At the r2SCAN level, Os3LuB2 [P6/mmm, No. 191] ((10-10) biaxial strain, ε = -1.6%) shows a unit-cell edge length c of 2.963 angstrom, a mass per unit volume of 16.48 g/cm3, an average distance from each atom to its closest neighbor of 2.302 angstrom, a minimum distance from B to its nearest neighbors of 2.169 angstrom, a maximum distance from B to its first-shell neighbors of 2.170 angstrom and a strain perpendicular to the (10-10) plane of 1.549 %. In experiments on unstrained Os3LuB2 (P6/mmm), a = 5.456, c = 3.064 Å (polycrystal, powder XRD).
According to PET-MAD-S 1.6 (machine-learned potential), NbNaN2 [R-3m, No. 166] ((0001) biaxial strain, ε = +1%) has an average volume per atom of 12.1 Å³/atom.
At the PBEsol level, Fe5Ni [C2/m] shows an electronic DOS in a window of about ±0.2 eV centered on the Fermi energy of 1.072 states/eV per atom, a spin polarization near the Fermi level of -32.78 % and a max. atomic spin moment m_s of 2.477 μB.
At the rSCAN level, magnesite (MgCO3) [R-3c, No. 167] shows a calculated min. direct gap of 6.302 eV.
At the PET-OMat-S (machine-learned potential) level, PdCo6 [P-3m1, No. 164] (under biaxial strain of +1.5% in the (0001) plane, other dimensions fixed) shows a ΔE vs. the undeformed cell of 6.877 meV/atom and an average in-plane normal stress (+ tensile, − compressive) of 6.162 GPa.
At the GLLB-SC level, PbGa2CdO6 [R-3, No. 148] (P = 3 GPa) shows an effective mass of electrons of 0.31 m_0.
According to PBEsol, Ru2CoHf3B3 [Amm2, No. 38] (under biaxial strain of +2% in the (100) plane, other dimensions fixed) has an average distance from each atom to its closest neighbor of 2.368 angstrom, a minimum distance from Hf to its nearest neighbors of 2.512 angstrom and a maximum distance from Hf to its first-shell neighbors of 2.829 angstrom.
At the PBE level, MoW2 [Fmmm, No. 69] (-3% uniaxial deformation along [100]) shows an average volume per atom of 15.8 Å³/atom.
According to PBEsol, wurtzite AlSb ((11-20) biaxial strain, ε = -1.2%) has a ΔE vs. the undeformed cell of 2.886 meV/atom and an average in-plane normal stress (+ tensile, − compressive) of -1.305 GPa.
According to mBJ, alpha-quartz SiO2 [P3_221, No. 154] (+2% uniaxial deformation along [11-20]) has a calculated bandgap energy of 8.39 eV. Measurements on unstrained SiO2 (quartz, P3121) find a band gap of 9.0 eV (approximate).
According to PBE+rVV10L+U, shandite Sn2Co3S2 ((0001) biaxial strain, ε = +1%) has a max. atomic spin moment m_s of 1.179 μB. Experiment gives unstrained Sn2Co3S2 (rhombohedral shandite, R-3m) an ordered moment of 0.3 μB (for Co, earlier transport measurements as cited).
According to MACE-MPA-0 (machine-learned potential), AlSc2InN4 [P3m1, No. 156] (remark: without LO-TO splitting) has a maximum zone-center phonon frequency (no LO-TO splitting) of 703 cm-1.
According to PBE, ZnMg2O3 [C2/m, No. 12] ((001) biaxial strain, ε = -1.5%) has a directional harmonic mean hole mass ⟨1/m_h*⟩⁻¹ of 2.056 m_0, a ΔE vs. the undeformed cell of 5.053 meV/atom and an average in-plane normal stress (+ tensile, − compressive) of -5.339 GPa.
At the GW (G0W0@PBE) level, GeSiO4 [Cmmm, No. 65] (under biaxial strain of +2% in the (001) plane, other dimensions fixed) shows a calculated bandgap energy of 4.81 eV.
At the rVV10 level, WTaS2Se2 [P3m1, No. 156] (remark: doubtful: the average over energy may be far from the value at the Fermi level itself, and can even change the other way) shows an electronic DOS in a window of about ±0.2 eV centered on the Fermi energy of 0.462 states/eV per atom.
At the PBEsol level, a sheet of Sb4SSe2Te3 shows a calculated min. direct gap of 0.909 eV.
According to SevenNet-0 (machine-learned potential), TaNbCo6 [P4/mmm] (+3% uniaxial strain along [001]) has an average volume per atom of 12.2 Å³/atom.
According to PBE, TiO2 [P4_2/nmc, No. 137] (P = 16 GPa) has an average volume per atom of 9.3 Å³/atom. In experiments on TiO2 (P42/mnm) at ambient pressure, the volume is 10.41 Å³/atom (diffraction).
At the PBEsol level, MgBaTe2O7 [Ama2, No. 40] (+1.5% uniaxial deformation along [100]) shows an effective mass of electrons of 1.12 m_0.
At the PET-OMat-S (machine-learned potential) level, MnIrO4 [Cmmm, No. 65] (remark: not the ground state) shows a B_0 of 123 GPa.
According to EAM (force field), CoAg2Cu [Ama2] (+1% uniaxial strain along [010]) has a ΔE vs. the undeformed cell of 0.476 meV/atom and a longitudinal stress in uniaxial tension (+) or compression (−) of 1.039 GPa.
According to PBEsol, Fe3Mn [Pm-3m, No. 221] (under biaxial strain of +1.5% in the (001) plane, other dimensions fixed) (remark: doubtful) has an average distance from each atom to its closest neighbor of 2.434 angstrom, a minimum distance from Mn to its nearest neighbors of 2.434 angstrom and a maximum distance from Mn to its first-shell neighbors of 2.452 angstrom.
At the WC level, SnSi5 [P2_1/m, No. 11] (under biaxial strain of +2% in the (001) plane, other dimensions fixed) (remark: doubtful: the gap is so narrow that the bands may be inverted) shows an effective mass of electrons of 0.32 m_0.
At the PBE+D3(BJ) level, VMoS2Se2 [P3m1] shows an electronic DOS in a window of about ±0.2 eV centered on the Fermi energy of 0.295 states/eV per atom, a spin polarization near the Fermi level of -37.19 % and a max. atomic spin moment m_s of 0.730 μB.
According to PET-OMat-S (machine-learned potential), Al5ZnCu3Mn3 [P4mm, No. 99] (-0.8% uniaxial deformation along [100]) has a ΔE vs. the undeformed cell of 0.399 meV/atom and a longitudinal stress in uniaxial tension (+) or compression (−) of -1.213 GPa.
At the GW (G0W0@PBE) level, cubic perovskite AlLaO3 shows a calculated min. direct gap of 4.846 eV. In experiments on AlLaO3 (R-3c), the band gap is 5.6 eV (single crystal, optical measurement).
At the LDA level, ZnMgSe2 [R-3m, No. 166] (P = 1 GPa) (remark: doubtful; without LO-TO splitting) shows a maximum zone-center phonon frequency (no LO-TO splitting) of 286 cm-1.
According to PBEsol, SrHfRu6Si4 [P6/mmm] has an electronic DOS in a window of about ±0.4 eV centered on the Fermi energy of 0.842 states/eV per atom.
According to PBE, MoZrCN [P3m1, No. 156] has an electronic DOS in a window of about ±0.2 eV centered on the Fermi energy of 0.734 states/eV per atom and a Fermi velocity averaged over the Fermi surface of 3.068 10⁵ m/s.
According to PET-OMat-S (machine-learned potential), Pd2BaSb2 [P4/mmm, No. 123] has a min. optical phonon freq. at Γ (imag. as negative) of 46.46 cm-1.
At the LDA level, Ni2CoRuSi8 [P2/m, No. 10] (under biaxial strain of -3% in the (001) plane, other dimensions fixed) shows an average distance from each atom to its closest neighbor of 2.254 angstrom, a minimum distance from Si to its nearest neighbors of 2.225 angstrom and a maximum distance from Si to its first-shell neighbors of 2.895 angstrom.
At the PBE level, Ni6Co6Cr5Pr2 [R-3m, No. 166] shows an average volume per atom of 13.1 Å³/atom.